* orthorhombic MnSrB3O7 (Cmme): PBE+U volume per atom 10 Å³/atom
* aluminum nitride, two-dimensional crystal: DFT-r2SCAN lowest Γ-point phonon frequency excluding acoustic modes (imaginary reported as negative) 442.4 cm^-1
* hexagonal lead monoxide (P63/mmc): DFT-PBEsol (remark: doubtful) lattice parameter a 3.546 Å
* La2ScAlO6 (P4/mmm), at 2 GPa: CHGNet 0.3.0 (machine-learned potential) volume per atom 12 Å³/atom
* trigonal MoVC (P3m1): SevenNet-l3i5 (machine-learned potential) bulk modulus B0 203 GPa
* Ga, sheet: SevenNet-l3i5 (machine-learned potential) (remark: doubtful) maximum zone-centre vibrational frequency of the computational cell 143.8 cm^-1
* orthorhombic SnSi2Ge3 (Imm2), -3% uniaxial strain along [010], other dimensions held: DFT-HSE06 theoretical Eg^dir 1.077 eV
* rhombohedral ScKO2 (R-3m), +3% uniaxial strain along [1-100]: PET-MAD-S 1.6 (machine-learned potential) strain energy 7.519 meV per atom, uniaxial stress σ (positive in tension) 5.749 GPa
* trigonal ReWS3Te (P3m1): DFT-PBE electronic DOS in a window of about ±0.2 eV centered on the Fermi energy 0.463 states/eV per atom, maximum local spin moment 0.000 μ_B, spin polarisation near the Fermi level 8.56 %
* TiNbV2N4 (P3m1): DFT-PBEsol electronic DOS in a window of about ±0.2 eV centered on the Fermi energy 0.458 states/eV per atom
* tungsten telluride, two-dimensional crystal, -0.8% uniaxial strain in its plane, at right angles to a shortest lattice vector: RPBE ionization energy 4.5 eV
* trigonal GaSrGeH (P3m1): DFT-PBE (remark: without LO-TO splitting) highest-frequency Γ mode without LO–TO splitting 1093 cm^-1
* trigonal lanthanum yttrium oxide (P3m1), -1.2% biaxial strain in the (11-20) plane: B3LYP theoretical Eg^dir 6.343 eV
* AlNbAs2Cl2 (P2/m): r2SCAN+D3(BJ) electronic DOS in a window of about ±0.2 eV centered on the Fermi energy 0.364 states/eV per atom
* trigonal GaSc2Y3N6 (P3m1): DFT-PBE ΔEf -1.4 eV atom⁻¹
* alpha-Sn (Fd-3m), at 1.5 GPa: DFT (LDA) volume per atom 33 Å³/atom; vs measured: Sn (Fd-3m) at ambient pressure: volume 34.19 Å³/atom (diffraction)